Calculated properties

r2SCAN predicts that the hexagonal Be2YN2Br (11-20) surface (space group P-6m2) (6.3 Å film) (remark: doubtful: it includes the strain energy of another functional's geometry) has a surface energy of -0.67 J/m2. PBEsol predicts that the tetragonal LaMnRuSi2 (100) surface (space group I-4m2) (4.1 Å film) has a mean distance to the nearest neighbour of 2.493 Å, a distance between the film's outermost nuclei of 3.041 Å and a shortest distance between two atoms of 2.360 Å. LDA predicts that a neutral O vacancy (next to 3 La and 1 Y) in LaYO3 (space group P21/m) (30-atom cell, from the pure elements) has a formation energy of 7.24 eV. r2SCAN+rVV10 predicts that a 2D form of alpha-tin selenide (4 layers) has an electron affinity of 3.65 eV. In the lab, SnSe (orthorhombic (GeS-type, Pnma)) shows an electron affinity of 4.03 eV ((100) face, photoemission plus optical absorption). PBEsol gives As substituting for Se in a sheet of SnSeTe (25% As) a density of states within about 0.4 eV of the Fermi level of 0.398 states/eV per atom. PBEsol predicts that the tetragonal MnCoAl2 (110) surface (space group P4/mmm) (7.9 Å film) has a density of states within about 0.2 eV of the Fermi level of 0.818 states/eV per atom, a spin polarisation near the Fermi level of -7.83 % and a largest spin moment on one atom of 2.837 μB. LDA gives SnS (space group Pnma) a calculated band gap of 0.52 eV. Experiment gives SnS (Pnma) a band gap of 1.09 eV (orthorhombic (GeS-type, Pnma), single crystal, 300 K, optical absorption). PBE+D3(BJ) gives Sb_{S} in tetragonal barium sulfide (space group I4/mmm) (under +1% of biaxial strain in the (001) plane, 12.5% Sb) a net spin moment of the cell of 0.930 μB and a largest spin moment on one atom of 0.253 μB. PBEsol gives the tetragonal dizirconium silicide (101) surface (space group I4/mcm) (4.1 Å film) a calculated band gap of 0.00 eV. Measurements on bulk Zr2Si (tetragonal, I4/mcm) find a band gap of 0 eV (metallic, no gap). SevenNet-0 (machine-learned potential) predicts that Sc_{Y}^{0} (site 2 of 2) in triclinic YScN2 (space group P-1) (24-atom cell, from the pure elements) has a formation energy of -0.44 eV. PET-OMat-S (machine-learned potential) predicts that CoNiSi2 (space group Pmm2) has a volume of 11.4 Å³/atom. r2SCAN gives Ti_{Ta} (site 1 of 3) in monoclinic Ta3NbN4O4 (space group Cm) (1 in 12) a net spin moment of the cell of 1 μB and a largest spin moment on one atom of 0.215 μB. SevenNet-l3i5 (machine-learned potential) gives orthorhombic TiIrO4 (space group Cmmm) (remark: without LO-TO splitting) a highest zone-center phonon of 730 cm-1. PBEsol gives Ag_{Ru} in tetragonal RuCuAl4 (space group I422) (1 in 4) a lattice constant a of 6.023 Å, a lattice constant c of 5.031 Å, a mean distance from the doped site to its 10 nearest neighbours of 2.629 Å and a change in volume per atom of 1.014 %. PBE gives orthorhombic NaLaNi2O4 (space group Amm2) a density of states within about 0.2 eV of the Fermi level of 0.351 states/eV per atom, a spin polarisation near the Fermi level of -31.47 % and a largest spin moment on one atom of 0.397 μB. PET-OMAD-S+D3(BJ) (machine-learned potential) predicts that trigonal Cd2Hg4S3Te3 (space group P3m1) has a formation energy of -0.23 eV/atom. r2SCAN gives the (11-20) surface of CoAl3 (space group R-3m) (5.6 Å film) a magnetic moment of 0.33 μB/atom. HSE06@PBE gives the orthorhombic B3As2Sb (100) surface (space group Imm2) (6.9 Å film) an electron affinity of 4.30 eV. PBE gives Ge_{In} in tetragonal Sc4InN5 (space group I4/mmm) (1 in 5) a lattice constant a of 3.207 Å, a lattice constant c of 22.75 Å, a mean distance from the doped site to its 6 nearest neighbours of 2.142 Å and a change in volume per atom of -1.322 %. PBE gives the trigonal HfW5N6 (10-10) surface (space group P-31m) (4.3 Å film) a calculated band gap of 0.00 eV. PBEsol+D3(BJ) predicts that S_{P} in rhombohedral InGaPAs (space group R3m) (1 in 7) (remark: doubtful: it includes the strain energy of another functional's geometry) has a substitution energy of -0.06 eV. PBE predicts that the tetragonal CoNiSi4 (101) surface (space group P4/mmm) (9.3 Å film) has a work function of 5.01 eV. optB88-vdW gives the (001) surface of Ta3N5 (space group Cmcm) (10.2 Å film) an electron affinity of 3.68 eV. HSE06@PBE predicts that the monoclinic CdHg2ZnS4 (010) surface (space group Cm) (4.1 Å film) has a calculated band gap of 2.59 eV.